SevenNet-0 (machine-learned potential) predicts that SnCd2S2Se [I4mm, No. 107] (-0.75% biaxial strain in the (110) plane) (remark: doubtful: it relaxed to a cell whose proportions differ from the given one's by over 8%) has an energy relative to the unstrained cell of 0.601 meV/atom and a mean in-plane stress, positive in tension of -0.537 GPa.
PBEsol predicts that Mn3Fe2Co2 [Fmmm, No. 69] (+1.6% uniaxial strain along [001]) has a density of states within about 0.2 eV of the Fermi level of 1.562 states/eV per atom, a spin polarisation near the Fermi level of 10.13 %, a largest spin moment on one atom of 2.262 μB, an energy relative to the unstrained cell of 2.481 meV/atom and a uniaxial stress, positive in tension of 4.880 GPa.
PET-OMat-S (machine-learned potential) predicts that Zr4Ru8SnGe3 [Pm-3m, No. 221] has an energy of formation of -0.58 eV/atom.
PBEsol predicts that CdSb2 [I4122] has a density of states within about 0.2 eV of the Fermi level of 0.135 states/eV per atom, a shear modulus (Hill average) of 14.34 GPa, a Young's modulus (Hill average) of 37.94 GPa, an elastic constant C11 of 39.28 GPa, an elastic constant C12 of 31.28 GPa and an elastic constant C13 of 31.25 GPa.
r2SCAN predicts that Sr4Cr3O10 [I4/mmm, No. 139] (+1.6% biaxial strain in the (001) plane, other dimensions held) (remark: not the ground state) has a density of states within about 0.4 eV of the Fermi level of 0.440 states/eV per atom, a spin polarisation near the Fermi level of 99.80 %, a largest spin moment on one atom of 2.122 μB, an energy relative to the unstrained cell of 3.291 meV/atom and a mean in-plane stress, positive in tension of 4.732 GPa.
LDA predicts that ZrNbGe [P4/nmm, No. 129] (remark: doubtful: it includes the strain energy of another functional's geometry) has an energy of formation of -0.74 eV/atom.
LDA predicts that CaWF6 [Fm-3m, No. 225] has an energy of formation of -3.14 eV/atom.
PBEsol+DMFT gives Al6MoO12 [R-3, No. 148] a largest lasting moment of a d shell in the paramagnet of 0.060 μB and a largest instantaneous moment of a d shell of 1.543 μB.
PBEsol gives NaSbTe2 [C2/c, No. 15] a volume of 30.9 Å³/atom.
r2SCAN predicts that ScNbBi [I4/mmm, No. 139] has a computed band gap of 0.00 eV.
HLE17 predicts that AgInSe2 [P4_2/m, No. 84] (-1% uniaxial strain along [100]) has a hole mass (harmonic mean over directions) of 1.607 m_e.
MACE-MPA-0 (machine-learned potential) gives K2NiCoH6 [P-3m1, No. 164] a shear modulus (Hill average) of 15.50 GPa, a Young's modulus (Hill average) of 39.85 GPa, an elastic constant C11 of 49.26 GPa, an elastic constant C12 of 16.88 GPa, an elastic constant C13 of 2.15 GPa and an elastic constant C33 of 162.4 GPa.
HSE06 predicts that Ru4Cu2NiAl7 [C2/m, No. 12] (remark: doubtful: it includes the strain energy of another functional's geometry) has an energy of formation of -0.71 eV/atom.
r2SCAN gives Sr3Mg2P4 [C2/m, No. 12] (-1% biaxial strain in the (100) plane) a volume of 24.1 Å³/atom.
r2SCAN predicts that Fe3CoNi4 [C2/m, No. 12] has a computed band gap of 0.00 eV.
PBEsol gives kyanite (Al2SiO5) [P-1, No. 2] a mean electron mass of 0.40 m_e.
PET-OMat-S (machine-learned potential) gives CaIr2Al7 [I4/mmm, No. 139] an elastic constant C44 of 43.43 GPa, a Poisson's ratio (Hill average) of 0.284, a longitudinal speed of sound in a polycrystal of 5.037 km/s, a transverse speed of sound in a polycrystal of 2.765 km/s and an elastic Debye temperature of 348.7 K.
LDA predicts that α-KrF2 (at 4 GPa) has a lowest optical phonon at the zone centre (negative if imaginary) of 201.5 cm⁻¹.
PBEsol+DMFT predicts that FeRh4AuGa2 [P4/mmm, No. 123] has a largest lasting moment of a d shell in the paramagnet of 2.886 μB and a largest instantaneous moment of a d shell of 3.045 μB.
PBEsol predicts that L12 Pt3In [Pm-3m] (-1.6% uniaxial strain along [110]) has a density of states within about 0.2 eV of the Fermi level of 0.737 states/eV per atom, a mean Fermi velocity of 3.987 10⁵ m/s, an energy relative to the unstrained cell of 3.062 meV/atom and a uniaxial stress, positive in tension of -4.015 GPa.
TPSS predicts that MgTi3N [Pm-3m, No. 221] has a density of states within about 0.2 eV of the Fermi level of 0.635 states/eV per atom.
r2SCAN gives MgAgGaTe3 [Cm] (remark: doubtful) a hole mass (harmonic mean over directions) of 0.604 m_e.
In the lab, Cs3TaS4 (Pnma) shows a volume of 35.46 Å³/atom (153 K, diffraction). r2SCAN predicts that Cs3TaS4 [I-42m] has a volume of 45.7 Å³/atom.
MACE-MPA-0 (machine-learned potential) predicts that Cs2GaInI6 [P4/mmm, No. 123] (remark: without LO-TO splitting) has a top optical phonon of 122 cm-1.
HSE12s predicts that Ti5Ta [P-62m, No. 189] (+1.2% uniaxial strain along [0001]) has a density of states within about 0.2 eV of the Fermi level of 1.027 states/eV per atom, an energy relative to the unstrained cell of 1.933 meV/atom and a uniaxial stress, positive in tension of 2.918 GPa.
PBEsol predicts that Hf3In2 [R-3m, No. 166] (at 2 GPa) has a volume of 20.7 Å³/atom.
WC predicts that HgZn4S3Se2 [Imm2, No. 44] (remark: doubtful: it includes the strain energy of another functional's geometry) has an energy of formation of -0.63 eV/atom.
HSE06 gives Hf2PdO [Cmcm, No. 63] a volume of 15.0 Å³/atom.
GAM gives In2Al2P3Sb [Cm, No. 8] a computed smallest direct gap of 0.415 eV.
MACE-MPA-0 (machine-learned potential) gives WCr4 [I4/m] a lowest optical phonon at the zone centre (negative if imaginary) of 140.7 cm⁻¹.
PBEsol predicts that Ti6InSn [Pmm2] has a density of states within about 0.2 eV of the Fermi level of 1.013 states/eV per atom.
r2SCAN predicts that CoAgAl5 [R3m, No. 160] (on the lattice of CoCuAl5) has a density of states within about 0.2 eV of the Fermi level of 0.364 states/eV per atom, a spin polarisation near the Fermi level of -21.24 % and a largest spin moment on one atom of 0.953 μB.